First-principles data

At the DFT (r2SCAN) level, monoclinic Al<sub>4</sub>SeS<sub>3</sub> [Pm] shows a V/N of 24.0 Å³/atom.
At the DFT (r2SCAN) level, hexagonal Ag<sub>3</sub>Ru<sub>7</sub> [P-6m2] shows a V/N of 14.6 Å³/atom.
According to PET-OMAD-S (machine-learned potential), WMoO6 [P4cc] (at 2.5 GPa) has a V/N of 13.1 Å³/atom.
At the r2SCAN+D3(BJ) level, trigonal AlGa<sub>2</sub>BAs<sub>4</sub> [P3m1] (-1.5% [1-100] uniaxial strain) shows a V/N of 20.1 Å³/atom.
According to DFT-PBE, tetragonal Al<sub>2</sub>GaScN<sub>4</sub> [P-42m] (at a pressure of 15 GPa) has a V/N of 11.2 Å³/atom.
At the MS2 level, hexagonal AlW<sub>2</sub>C [P6<sub>3</sub>/mmc] shows a V/N of 12.9 Å³/atom.
At the PET-OMat-S (machine-learned potential) level, tetragonal FeNbN<sub>2</sub> [P-4m2] shows a V/N of 11.7 Å³/atom.
According to PBE+D3(BJ), monoclinic PtTaS<sub>4</sub> [P2/m] (at a pressure of 2 GPa) has a V/N of 18.3 Å³/atom.
According to DFT-PBE, 14H-silicon carbide has a V/N of 10.6 Å³/atom. When it is measured, the volume is 10.35 Å³/atom (diffraction).
According to GFN1-xTB (tight binding), monoclinic Al<sub>3</sub>GaP<sub>2</sub>As<sub>2</sub> [Pm] (+2.4% [001] uniaxial strain) has a V/N of 22.0 Å³/atom.
According to DFT (LDA), hexagonal rubidium graphite [P6/mmm] (-2% [0001] uniaxial strain) has a V/N of 12.7 Å³/atom.
According to DFT-PBEsol, orthorhombic In<sub>4</sub>AuPdSb<sub>4</sub> [C222] has a V/N of 24.3 Å³/atom.
At the SevenNet-l3i5+D3(BJ) (machine-learned potential) level, monoclinic Ru<sub>2</sub>GeSi [P2<sub>1</sub>] ((001)-plane biaxial strain: -1%) shows a V/N of 13.4 Å³/atom.
At the DFT-PBEsol level, orthorhombic TaSrNO<sub>2</sub> [Pmc2<sub>1</sub>] shows a V/N of 13.1 Å³/atom.
According to DFT-PBE, orthorhombic VNb [Cmmm] ((010)-plane biaxial strain: -1.2%) has a V/N of 15.7 Å³/atom.
At the DFT-PBEsol level, CsRbHfI6 [F-43m] shows a V/N of 42.1 Å³/atom.
At the DFT-PBEsol level, orthorhombic Ni<sub>2</sub>CoFe [Pmm2] shows a V/N of 10.6 Å³/atom.
At the PET-OMat-S (machine-learned potential) level, Heusler Ni2MnGe [Fm-3m] shows a V/N of 12.1 Å³/atom.
According to DFT (r2SCAN), orthorhombic hafnium germanate [Pmn2<sub>1</sub>] (at a pressure of 20 GPa) has a V/N of 10.1 Å³/atom. Experimentally, HfGeO4 (I41/a) at ambient pressure has a volume of 10.34 Å³/atom (diffraction).
At the DFT-PBEsol level, TiTaGeSi3 [C2] (at 4.5 GPa) shows a V/N of 14.1 Å³/atom.
At the PET-OMat-S (machine-learned potential) level, trigonal Hg<sub>6</sub>Cd<sub>2</sub>S<sub>5</sub>Se<sub>3</sub> [P3m1] shows a V/N of 28.2 Å³/atom.
At the SevenNet-0+D3(BJ) (machine-learned potential) level, monoclinic AlGa<sub>2</sub>ScO<sub>6</sub> [Cm] (at a pressure of 2.5 GPa) shows a V/N of 10.3 Å³/atom.
At the DFT-PBEsol level, ZnSiO3 [Imm2] (started as Cm) shows a V/N of 8.7 Å³/atom. When ZnSiO3 (C2/c) is measured, the volume is 11.05 Å³/atom (diffraction).
According to PET-OMAD-S (machine-learned potential), NbWMo2 [Pm] (+3% biaxial strain in the (001) plane) has a V/N of 16.4 Å³/atom.
According to DFT-PBE, rock-salt zirconium mononitride ((001)-plane biaxial strain: -1.5%) has a V/N of 11.9 Å³/atom. In the lab, unstrained ZrN (Fm-3m) shows a volume of 11.99 Å³/atom (diffraction).
According to DFT-PBEsol, B1 zinc sulphide has a V/N of 15.8 Å³/atom. When ZnS (4-layer polytype, P63mc) is measured, the volume is 19.81 Å³/atom (diffraction).
At the DFT-PBEsol level, rhombohedral NbTiSi<sub>2</sub> [R-3m] shows a V/N of 16.2 Å³/atom.
According to MACE-MPA-0 (machine-learned potential), rhombohedral InSc<sub>4</sub>N<sub>5</sub> [R-3m] ((0001)-plane biaxial strain: -0.8%) has a V/N of 11.7 Å³/atom.
According to DFT-PBEsol, orthorhombic ZrHfCo<sub>4</sub>Si<sub>4</sub> [Cmmm] ((001)-plane biaxial strain: +1.5%) has a V/N of 13.3 Å³/atom.
According to DFT-PBE, Ni3Al4 [C2/m] (+1% uniaxial strain along [001]) has a V/N of 14.5 Å³/atom.
According to DFT (r2SCAN), tetragonal Nb<sub>2</sub>TaN<sub>3</sub> [I4/mmm] has a V/N of 10.8 Å³/atom.
According to PBE+D3(BJ), trigonal Re<sub>2</sub>SeTe<sub>3</sub> [P3m1] (at a pressure of 6 GPa) has a V/N of 20.3 Å³/atom.